Ag10Au2AlIn3 [No. 47] by DFT-r2SCAN => volumetric mass density 10.66 g/cm³, mean nearest-neighbour (NN) spacing 2.893 Å, lattice parameter a 5.832 Å, unit-cell parameter b 5.851 Å, cell length c 8.421 Å, average distance from the Al site to its 12 nearest neighbors 2.905 Å
FeB2 [No. 59] by rSCAN => density of states N(E) averaged over approximately EF ± 0.2 eV 0.252 states/eV per atom
FePdS2 [P-6m2] by DFT-PBEsol => bulk modulus K 111 GPa
Y3Ir2AgIn3 [P-62m], at 8 GPa by DFT (LDA) => density of states N(E) averaged over approximately EF ± 0.2 eV 0.633 states/eV per atom
Ni3Au [No. 194] by DFT-PBEsol => calculated energy gap 0.00 eV
CoCu3 [No. 129] by DFT (LDA) => single-crystal elastic constant C13 178.1 GPa, single-crystal elastic constant C33 252.8 GPa, single-crystal elastic constant C44 113.7 GPa, MAE per atom (> 0 for easy axis) -0.048 meV/atom, magnetocrystalline anisotropy energy density (positive for an easy axis) -0.721 MJ/m³, orbital part of the moment on the most strongly magnetic element 0.059 μB
Ti2FeIrCo2Al2 [No. 115] by PBEsol+DMFT => largest long-lived d-shell local moment in the paramagnetic state 0.348 μB, largest instantaneous d-shell magnetic moment 1.653 μB, quasiparticle mass renormalisation 1.562
Bi2OS2 [No. 129], P = 4 GPa by r²SCAN+D3(BJ) => calculated energy gap 1.01 eV; vs experimental value: Bi2OS2 (tetragonal layered, CeOBiS2 type, P4/nmm) at ambient pressure: band gap = 0.99 eV (powder, diffuse reflectance)
Hf3SSe3Te2 [No. 156] by rev-vdW-DF2 => mean atomic volume 26.0 Å^3/atom
Ag2SnS2Te [Cmc21], +1.5% uniaxial strain along [100] by DFT-HSE06 => mean atomic volume 27.7 Å^3/atom
FeGa [Pm-3m], on the lattice of AgGa by r²SCAN+SOC => net magnetic moment μ 1.52 μB/atom
BiZnPTe [No. 166], -1% (0001) biaxial strain by r²SCAN+D3(BJ) => mean atomic volume 25.4 Å^3/atom
TlSbF8 [Amm2] by DFT-r2SCAN (remark: doubtful) => orientationally averaged effective hole mass (harmonic average) 0.953 m_e
ScAgSe2 [No. 164], +0.75% (10-10) biaxial strain by PET-OMat-S (machine-learned potential) => mean atomic volume 22.2 Å^3/atom
FeNi2Ga [No. 123], P = 7.5 GPa by PBEsol+SOC => net magnetic moment μ 0.75 μB/atom; vs experimental value: FeNi2Ga (orthorhombic martensite) at ambient pressure: saturation moment per atom = 0.792 μB (5 K)
delafossite YCuO2 [No. 166], +2.4% biaxial strain in (10-10), no Poisson relaxation by DFT-HSE06 => calculated smallest direct gap 4.121 eV, energy relative to the unstrained structure 15.86 meV/atom, mean in-plane normal stress in the tension-positive convention 6.984 GPa